DFT results

[HSE12s] Ga4NPAs2 (P-42m) (remark: without LO-TO splitting): top zone-centre optical mode = 474 1/cm
[TM] LiYRhAs (F-43m): atomic volume = 16.1 Å³/atom
[DFT-PBEsol] LaLuCu2O2S2 (P4mm): formation energy = -2.06 eV atom⁻¹
[r2SCAN+rVV10] MgMn2Se2Te (Imm2), on the lattice of MgZn2Se2Te: net spin moment = 1.67 μB/atom
[DFT (r2SCAN)] MgZnS2 (I41/amd): atomic volume = 16.9 Å³/atom
[SevenNet-l3i5 (machine-learned potential)] Pt2Cu3 (R-3m), -1.2% (0001) biaxial strain: total energy per atom referenced to zero strain = 4.635 meV/atom, mean biaxial stress (tension positive) = -4.670 GPa
[DFT (LDA)] wurtzstannite Cu2HgGeS4: formation energy = -0.51 eV atom⁻¹
[hybrid DFT (HSE06)] Pt6AuMn (Fm-3m) (remark: not the ground state): atomic volume = 15.5 Å³/atom
[PET-OMat-S (machine-learned potential)] CaOs2As2 (I4/mmm): modulus of rigidity (Hill average) = 47.29 GPa, VRH-averaged elastic modulus E = 118.8 GPa, elastic constant C11 = 211.1 GPa, elastic constant C12 = 71.00 GPa, elastic constant C13 = 49.26 GPa, elastic constant C33 = 75.62 GPa
[BEEF-vdW] SnPt3S8 (C2/m) (remark: doubtful: it relaxed to a cell whose proportions differ from the given one's by over 8%): calculated minimum direct band gap = 1.361 eV
[mBEEF] Si3Ge5 (Amm2) (remark: doubtful: it includes the strain energy of another functional's geometry): formation energy = 0.01 eV atom⁻¹
[DFT-PBEsol] Ni3Ag (Pm-3m): Debye temperature from elastic constants = 413.3 K
[hybrid DFT (HSE06)] AlB3SbAs3 (Pm): formation energy = 0.01 eV atom⁻¹
[DFT-PBEsol] BNbO4 (I41/amd): elastic constant C33 = 618.0 GPa, elastic constant C44 = 154.0 GPa, Poisson's ratio (Voigt–Reuss–Hill average) = 0.263, polycrystalline longitudinal elastic wave velocity vl = 9.562 km s⁻¹, aggregate shear-wave velocity VS = 5.424 km s⁻¹, Debye temperature from elastic constants = 868.7 K
[hybrid DFT (HSE06)] MnP-type platinum monogermanide: atomic volume = 16.3 Å³/atom [measured: volume 16.14 Å³/atom (diffraction)]
[DFT (r2SCAN)] NaCaLuH6 (P-6), -1% (0001) biaxial strain: total energy per atom referenced to zero strain = 0.806 meV/atom, mean biaxial stress (tension positive) = -1.220 GPa
[DFT (r2SCAN)] Rb2As2Cl3F5 (P1): static k value = 6.9
[DFT-PBEsol] PbB2SiO6 (R-3): conduction-band effective mass = 1.28 mₑ
[hybrid DFT (HSE06)] B3As2Sb (P3m1), -2.25% biaxial strain in the (10-10) plane, other dimensions held: calculated band-gap energy = 1.10 eV
[DFT-PBEsol] HfSiC2 (Pmn21): formation energy = -0.24 eV atom⁻¹
[DFT (r2SCAN)] Bi2O3 (bismuth oxide) (R-3c): lowest Γ-point phonon frequency excluding acoustic modes (imaginary reported as negative) = 73.84 1/cm, ε∞ (isotropic average) = 6.317, mean long-wavelength refractive index = 2.513, optical anisotropy Δn (ne − no) = -0.015 [measured: Bi2O3 (monoclinic, P21/c): refractive index 2.45 (at 589 nm, only one index listed)]
[AM05] InGa2Sb3 (Imm2): bulk modulus = 47 GPa
[DFT-PBEsol] CsRb2BiF6 (R3), -1% biaxial strain in the (0001) plane: static k value = 6.7
[DFT (r2SCAN)] Au3Zn2Al (Cmmm), at 10 GPa: cell parameter a = 4.396 Å, unit-cell parameter b = 13.18 Å, unit-cell edge length c = 3.062 Å, volumetric mass density = 14.01 g/cm³, ⟨dNN⟩ = 2.661 Å, min. Au–1NN distance = 2.642 Å